Calculated properties

Formula	Space group	System	experimental value	Theory	Remark	Result
Mg2NbPd3	P4/mmm, #123	(100) in-plane biaxial strain of -1%	-	vdW-DF	-	D(E) averaged from about 0.2 eV below to about 0.2 eV above E_F 0.442 states/eV per atom; E_strain 2.064 meV per atom; mean in-plane stress (negative in compression) -1.987 GPa
CrMoNi8	P4/m, #83	-	-	PBEsol+DMFT	-	largest paramagnetic-state d-shell local moment at long times 0.985 μ_B; largest instantaneous d-electron local moment 2.344 μ_B; quasiparticle mass enhancement 1/Z 1.659
In2Bi2Se5	P-3m1, #164	-	-	rVV10	-	heat of formation -0.4 eV per atom
CsKNb2O6	R3m, #160	-	-	r2SCAN	-	average volume per atom 14 Å3/atom
SrLa2Hg3	P4/mmm, #123	-	-	PET-MAD-S 1.6 (machine-learned potential)	-	average volume per atom 30 Å3/atom
ScWO4	Cmmm	-	-	PBEsol	-	lowest Γ-point phonon frequency excluding acoustic modes (imaginary reported as negative) 114.9 1/cm
NbVN2	P-6, #174	-	-	HSE06	doubtful: it includes the strain energy of another functional's geometry	heat of formation -1.2 eV per atom
L12 TiNi3	Pm-3m, #221	-	-	HSE06	without LO-TO splitting	highest optical phonon frequency at Γ 275 1/cm
MgSn	P-6m2, #187	lattice parameters set to InSn values	-	PBEsol+D3(BJ)	doubtful	Fermi velocity averaged over the Fermi surface 12.62 10⁵ m/s
Al2Te5	Cmc21, #36	(001) in-plane biaxial strain of +2%	-	HSE06+D3	-	lattice parameter a 4.226 angstrom; b-axis lattice constant 16.36 angstrom; c-axis length 13.77 angstrom; theoretical density 4.826 g/cc; average nearest-neighbor distance ⟨d_NN⟩ 2.657 angstrom; shortest Te nearest-neighbour distance 2.566 angstrom
K2LiAs	R3m, #160	-	-	r2SCAN	doubtful: two programs disagree under PBEsol	computed VBM–CBM gap 0.8 eV
Pb4GeTe5	Immm	-	-	HSE06	-	heat of formation -0.4 eV per atom
BaAg2S2	P-3m1, #164	-	volume = 23.97 Å³/atom (diffraction)	HSE06	-	average volume per atom 24 Å3/atom
Hf2ZrGa3	Cmmm	+2.25% biaxial strain in the (001) plane, other dimensions held	-	MACE-MPA-0 (machine-learned potential)	-	E_strain 12.30 meV per atom; mean in-plane stress (negative in compression) 4.465 GPa
Cd3HgSTe3	P3m1, #156	uniaxial strain ε = -0.5% along [11-20]	-	HSE06	-	computed VBM–CBM gap 0.4 eV
wurtzite AlAs	P63mc	+2.4% uniaxial strain along [0001], other dimensions held	-	PET-MAD-S 1.6 (machine-learned potential)	-	E_strain 5.777 meV per atom; uniaxial tensile stress (negative in compression) 3.344 GPa
CdSbP	C2, #5	uniaxial strain ε = +1% along [100]	-	PBEsol	without LO-TO splitting	highest optical phonon frequency at Γ 416 1/cm
AgMgSn	I4mm, #107	-	-	PET-MAD-S 1.6 (machine-learned potential)	-	elastic constant C44 10.96 GPa; isotropic Poisson ratio (VRH) 0.383; polycrystalline P-wave velocity 3.389 km s⁻¹; isotropic aggregate V_S 1.478 km s⁻¹; elastic-constant Debye temperature T_D 180.3 K
Cd2HgZn3Te6	P3m1, #156	-	-	Stillinger-Weber (force field)	-	lowest Γ-point phonon frequency excluding acoustic modes (imaginary reported as negative) 22.04 1/cm
Zr4Al	I4/m	-	-	r2SCAN	-	D(E) averaged from about 0.2 eV below to about 0.2 eV above E_F 1.188 states/eV per atom; free-carrier plasma energy averaged over all directions 3.530 eV; intraband plasma frequency ω_p (E ∥ ab) 3.391 eV; c-axis Drude plasma frequency 3.792 eV; ⟨ρλ⟩ (orientational average) 12.64 10⁻¹⁶ Ω m²; product of resistivity and electron mean free path in the ab plane 13.83 10⁻¹⁶ Ω m²
Hf4Ga2CN	P-3m1, #164	-	-	HSE06	doubtful: it includes the strain energy of another functional's geometry	heat of formation -1.0 eV per atom
potassium metatantalate	Pm-3m, #221	uniaxial strain ε = -2.4% along [001]	unstrained KTaO3 (cubic perovskite, Pm-3m): density = 7.022 g/cm³ (calculated from crystal structure)	r2SCAN	-	theoretical density 7.124 g/cc; average nearest-neighbor distance ⟨d_NN⟩ 2.139 angstrom; shortest Ta nearest-neighbour distance 1.947 angstrom; longest center-to-vertex distance in the Ta coordination polyhedron 2.003 angstrom; average Poisson strain 0.381 %
MoVSe4	P-6m2, #187	-	-	r²SCAN+D3(BJ)	without LO-TO splitting	highest optical phonon frequency at Γ 361 1/cm
BaRh2Sn	R-3m, #166	-	-	TM	-	D(E) averaged from about 0.2 eV below to about 0.2 eV above E_F 0.724 states/eV per atom; Fermi velocity averaged over the Fermi surface 4.182 10⁵ m/s
TiNbWAl	P4mm, #99	-	-	r2SCAN	-	lattice parameter a 3.276 angstrom; c-axis length 6.138 angstrom; theoretical density 8.865 g/cc; average nearest-neighbor distance ⟨d_NN⟩ 2.756 angstrom; shortest Al nearest-neighbour distance 2.796 angstrom; longest center-to-vertex distance in the Al coordination polyhedron 3.276 angstrom
L10 CoPt	P4/mmm	+2.4% uniaxial strain along [110], other dimensions held	-	MEAM (force field)	-	lowest Γ-point phonon frequency excluding acoustic modes (imaginary reported as negative) 164.5 1/cm
CaFe2O4-type strontium indium oxide	-	(001)-plane biaxial strain: +1.6%, cell clamped out of plane	-	PBEsol	without LO-TO splitting	highest optical phonon frequency at Γ 569 1/cm
TiSnS2Te2	P3m1	on the lattice of ZrSnS2Te2	-	HSE06+D3(BJ)	-	lowest Γ-point phonon frequency excluding acoustic modes (imaginary reported as negative) 26.81 1/cm
Cd3HgTe4	Amm2, #38	-	-	HSE06	-	heat of formation -0.5 eV per atom
GaBr2I	P63/mmc, #194	-	-	TPSS	doubtful: it includes the strain energy of another functional's geometry	heat of formation -0.4 eV per atom
GaSbSSe2	P3m1, #156	-	-	rVV10	without LO-TO splitting	highest optical phonon frequency at Γ 218 1/cm
TaMo7	Im-3m, #229	-	-	EAM (force field)	-	compression modulus 258 GPa